First-principles data

| Formula | Symmetry | Case | Method | Remark | Result | experiment |
|---|---|---|---|---|---|---|
| tetragonal Sr2H2BrI | P4mm | Br_{i}^0, calculated in a cell of 24 atoms | HSE06 | - | calculated widest gap in the density of states around EF 2.633 eV; calculated energy of the lowest unoccupied state relative to the highest occupied state 1.551 eV; total magnetic moment per cell 1 μB; highest spin magnetic moment among all atomic sites 0.056 μB | - |
| rhombohedral lanthanum lutetium oxide (La3LuO6) | R-3 | - | DD-RSH-CAM | - | calculated widest gap in the density of states around EF 6.724 eV; calculated energy of the lowest unoccupied state relative to the highest occupied state 6.724 eV | - |
| stannite-type copper zinc tin sulphide | - | - | HSE06 | - | calculated widest gap in the density of states around EF 1.258 eV; calculated energy of the lowest unoccupied state relative to the highest occupied state 1.258 eV | - |
| trigonal Cd3Zn3S4Te2 | P3m1 | Te_{S}^0 (site 2 of 4), calculated in a cell of 36 atoms | PBEsol | - | calculated widest gap in the density of states around EF 0.455 eV; calculated energy of the lowest unoccupied state relative to the highest occupied state 0.455 eV | - |
| rhombohedral zinc bismuth manganese oxide (ZnBi2MnO6) | R3 | - | DD-PBE0 | - | calculated widest gap in the density of states around EF 2.040 eV; calculated energy of the lowest unoccupied state relative to the highest occupied state 2.040 eV; highest spin magnetic moment among all atomic sites 2.789 μB | - |
| hexagonal thallium cobalt trichloride | P63/mmc | Va_{Co}^0, calculated in a cell of 30 atoms | HISS | - | calculated widest gap in the density of states around EF 3.701 eV; calculated energy of the lowest unoccupied state relative to the highest occupied state 0.051 eV; total magnetic moment per cell 13 μB; highest spin magnetic moment among all atomic sites 2.650 μB | - |
| orthorhombic strontium tin oxide (Sr3Sn2O7) | Cmcm | Si_{Sn}, 12.5% Si-doped | DD-r²SCANH | - | calculated widest gap in the density of states around EF 5.350 eV; calculated energy of the lowest unoccupied state relative to the highest occupied state 5.350 eV | - |
| rhombohedral titanium ruthenium oxide (TiRuO3) | R-3 | Va_{O}^0, calculated in a cell of 40 atoms | HSE06 | - | calculated widest gap in the density of states around EF 1.587 eV; calculated energy of the lowest unoccupied state relative to the highest occupied state 1.587 eV | - |
| tetragonal AgInGeO4 | I-4 | Va_{Ge}^0, calculated in a cell of 28 atoms | HSE06 | doubtful: a hybrid seldom loses a moment, so this one has probably kept a false state from its start | calculated widest gap in the density of states around EF 0.833 eV; calculated energy of the lowest unoccupied state relative to the highest occupied state 0.000 eV; total magnetic moment per cell 0.000 μB; highest spin magnetic moment among all atomic sites 0.000 μB | - |
| monoclinic lithium cobalt chromium oxide (Li2CoCrO4) | P2/m | - | HSE06 | - | calculated widest gap in the density of states around EF 3.521 eV; calculated energy of the lowest unoccupied state relative to the highest occupied state 3.521 eV; highest spin magnetic moment among all atomic sites 2.817 μB | - |
| hexagonal yttrium indate | P63cm | S_{O} (site 3 of 4), substitution level 1/18 | HSE06 | - | calculated widest gap in the density of states around EF 3.119 eV; calculated energy of the lowest unoccupied state relative to the highest occupied state 3.119 eV | undoped YInO3 (P63cm): band gap 3.8 eV (powder, diffuse reflectance edge) |
| trigonal Ga5Al3P3As5 | P3m1 | In_{Ga} (site 1 of 5), substitution level 1/15 | HSE06 | - | calculated widest gap in the density of states around EF 1.758 eV; calculated energy of the lowest unoccupied state relative to the highest occupied state 1.758 eV | - |